crystal	space group	system	method	result	measured
orthorhombic magnesium vanadium oxide MgV2O6	Amm2	-	PBEsol	unit-cell edge length a 5.126 angstrom; b-axis lattice constant 5.425 angstrom; cell parameter along the c axis 9.632 angstrom	-
dolomite CaMgC2O6	R-3	-	PBEsol	unit-cell edge length a 4.814 angstrom; cell parameter along the c axis 15.89 angstrom; theoretical density 2.882 g/cm^3; average nearest-neighbor distance 1.478 angstrom; average distance d_avg from C to the 3 nearest atoms 1.291 angstrom	a = 4.808, c = 16.01 Å (dolomite, 299 K, X-ray diffraction), density 2.84 g/cm³ (dolomite, 298 K, approximate)
trigonal TaSiC2	P3m1	-	PBE	unit-cell edge length a 3.216 angstrom; cell parameter along the c axis 16.59 angstrom	-
ZrSSe	-	2D form	r2SCAN	unit-cell edge length a 3.750 angstrom; b-axis lattice constant 6.493 angstrom; average nearest-neighbor distance 2.611 angstrom; vertical height h between the lowest and highest atoms 3.204 angstrom; average distance d_avg from Se to the 3 nearest atoms 2.693 angstrom	-
orthorhombic ordered AgTiSi0.5Ge0.5	Pmn21	-	r2SCAN	unit-cell edge length a 3.813 angstrom; b-axis lattice constant 6.520 angstrom; cell parameter along the c axis 7.827 angstrom	-
hexagonal Cu-Zn-Bi compound Cu6ZnBi	P-6m2	-	PBEsol	unit-cell edge length a 5.487 angstrom; cell parameter along the c axis 4.179 angstrom; theoretical density 9.993 g/cm^3; average nearest-neighbor distance 2.552 angstrom; average distance d_avg from Zn to the 12 nearest atoms 2.682 angstrom	-
monoclinic Nb6AsP5	Cm	-	PBE	unit-cell edge length a 11.98 angstrom; b-axis lattice constant 3.375 angstrom; cell parameter along the c axis 10.06 angstrom	-
trigonal TaWS3Se	P3m1	Sb_S defect (site 2 of 3), 1 in every 12 substituted	r²SCAN+D3(BJ)	unit-cell edge length a 3.302 angstrom; mean distance between the dopant and its 3 nearest neighbours 2.753 angstrom; change in cell volume per atom 1.580 %	-
rhombohedral ordered InP0.75As0.25	R3m	Sn_In defect (site 3 of 4), 1 in every 16 substituted	PBEsol	unit-cell edge length a 4.213 angstrom; cell parameter along the c axis 41.13 angstrom; mean distance between the dopant and its 4 nearest neighbours 2.578 angstrom; change in cell volume per atom 1.019 %	-
cubic cesium rubidium tin iodide CsRbSnI6	F-43m	Al_Sn defect, 1 in every 4 substituted	PBEsol	unit-cell edge length a 11.44 angstrom; mean distance between the dopant and its 6 nearest neighbours 2.745 angstrom; change in cell volume per atom -1.517 %	-
Rh	Fm-3m	Pt substituting for Rh, 1 in 27	PBEsol	unit-cell edge length a 3.788 angstrom; mean distance between the dopant and its 12 nearest neighbours 2.695 angstrom; change in cell volume per atom 0.404 %	-
α-quartz SiO2	-	Ga_Si defect, 1 in every 9 substituted	PBE	unit-cell edge length a 5.087 angstrom; cell parameter along the c axis 5.551 angstrom; mean distance between the dopant and its 4 nearest neighbours 1.829 angstrom; change in cell volume per atom 3.615 %	-
cubic barium titanium tin oxide Ba2TiSnO6	Fm-3m	Sb_Sn defect, 1 in every 4 substituted	PBE	unit-cell edge length a 8.220 angstrom; mean distance between the dopant and its 6 nearest neighbours 2.128 angstrom; change in cell volume per atom 0.842 %	-
rhombohedral Sb2Te3	R-3m	-	PBE+D3(BJ)	unit-cell edge length a 4.274 angstrom; cell parameter along the c axis 29.82 angstrom	a = 4.267, c = 30.451 Å (Bi2Te3-type rhombohedral, 300 K, hexagonal setting, neutron powder diffraction)
rhombohedral calcium nitride Ca2N	R-3m	-	PBEsol	unit-cell edge length a 3.562 angstrom; cell parameter along the c axis 19.05 angstrom; theoretical density 2.241 g/cm^3; average nearest-neighbor distance 2.404 angstrom; minimum interatomic distance 2.404 angstrom	a = 3.624, c = 19.1 Å (powder diffraction)
monoclinic MgPb2S2Se	C2/m	Al_Mg defect, 1 in every 5 substituted	PBE	unit-cell edge length a 7.059 angstrom; b-axis lattice constant 12.78 angstrom; cell parameter along the c axis 3.978 angstrom; mean distance between the dopant and its 6 nearest neighbours 2.587 angstrom; change in cell volume per atom -0.857 %	-
tetragonal Pt2Si	-	-	PBEsol	unit-cell edge length a 3.929 angstrom; cell parameter along the c axis 5.945 angstrom; theoretical density 15.14 g/cm^3; average nearest-neighbor distance 2.463 angstrom; average distance d_avg from Si to the 8 nearest atoms 2.463 angstrom	a = 3.93, c = 5.92 Å (ZrH2 type), density 16.268 g/cm³ (X-ray)
zinc-blende HgS	-	-	PBEsol	unit-cell edge length a 5.894 angstrom; theoretical density 7.548 g/cm^3; average nearest-neighbor distance 2.552 angstrom; minimum interatomic distance 2.552 angstrom	a = 5.853 Å (metacinnabar), density 7.73 g/cm³ (β (black), powder)
Cs2SnClI5	I4mm	-	PBEsol	unit-cell edge length a 8.131 angstrom; cell parameter along the c axis 11.36 angstrom; theoretical density 4.665 g/cm^3; average nearest-neighbor distance 3.034 angstrom; average distance d_avg from Cs to the 12 nearest atoms 4.051 angstrom	-
cubic Au-In-Sn compound Au4In7Sn	P-43m	Mg_In defect (site 1 of 3), 1 in every 14 substituted	PBE	unit-cell edge length a 6.676 angstrom; mean distance between the dopant and its 4 nearest neighbours 2.835 angstrom; change in cell volume per atom -1.370 %	-
TaWS2Se2	P3m1	-	r²SCAN+D3(BJ)	unit-cell edge length a 3.310 angstrom; cell parameter along the c axis 12.65 angstrom	-
trigonal gallium aluminum nitride GaAl2N3	P3m1	C_N defect (site 2 of 6), x_C = 16.7%	PBEsol	unit-cell edge length a 3.137 angstrom; cell parameter along the c axis 15.60 angstrom; mean distance between the dopant and its 4 nearest neighbours 2.007 angstrom; change in cell volume per atom 2.840 %	-
W3Mo5	Pmmm	Nb substituting for W (next to 6 Mo and 2 W), 8.33% Nb	PBE	unit-cell edge length a 3.178 angstrom; b-axis lattice constant 4.490 angstrom; cell parameter along the c axis 8.967 angstrom; mean distance between the dopant and its 8 nearest neighbours 2.763 angstrom; change in cell volume per atom 0.278 %	-
monoclinic ordered Ge0.5Si2.5N4	Pm	-	PBEsol	unit-cell edge length a 7.678 angstrom; b-axis lattice constant 2.938 angstrom; cell parameter along the c axis 7.701 angstrom	-
rhombohedral B2NP	R3m	Si_P defect, 1 in every 7 substituted	r2SCAN	unit-cell edge length a 2.891 angstrom; cell parameter along the c axis 14.59 angstrom; mean distance between the dopant and its 4 nearest neighbours 1.921 angstrom; change in cell volume per atom 0.044 %	-
3C-SiC	F-43m	-	PBEsol	unit-cell edge length a 4.359 angstrom	a = 4.36 Å (β (cubic))
NaMnSb	P4/nmm	-	PBEsol	unit-cell edge length a 4.315 angstrom; cell parameter along the c axis 7.402 angstrom	a = 4.478, c = 7.557 Å (Cu2Sb type)
cubic copper selenide CuSe2	Pa-3	-	PBEsol	unit-cell edge length a 6.055 angstrom; theoretical density 6.627 g/cm^3; average nearest-neighbor distance 2.418 angstrom; minimum interatomic distance 2.359 angstrom	a = 6.123 Å
triclinic InSb3Se3Te3	P1	-	PBE+D3(BJ)	unit-cell edge length a 4.158 angstrom; b-axis lattice constant 7.151 angstrom; cell parameter along the c axis 9.831 angstrom	-
cubic vanadium tin antimonide V6SnSb	Pm-3	Ge_Sn defect, 1 in every 4 substituted	PBE	unit-cell edge length a 4.924 angstrom; mean distance between the dopant and its 12 nearest neighbours 2.686 angstrom; change in cell volume per atom -1.416 %	-
TiTaSi2	P-6m2	-	PBEsol	unit-cell edge length a 2.910 angstrom; cell parameter along the c axis 8.272 angstrom; theoretical density 7.803 g/cm^3; average nearest-neighbor distance 2.650 angstrom; minimum interatomic distance 2.636 angstrom	-
monoclinic potassium tin arsenide K2SnAs2	C2/c	Sb_Sn defect, 1 in every 6 substituted	r2SCAN	unit-cell edge length a 10.04 angstrom; b-axis lattice constant 13.54 angstrom; cell parameter along the c axis 6.949 angstrom; mean distance between the dopant and its 4 nearest neighbours 2.715 angstrom; change in cell volume per atom 0.513 %	-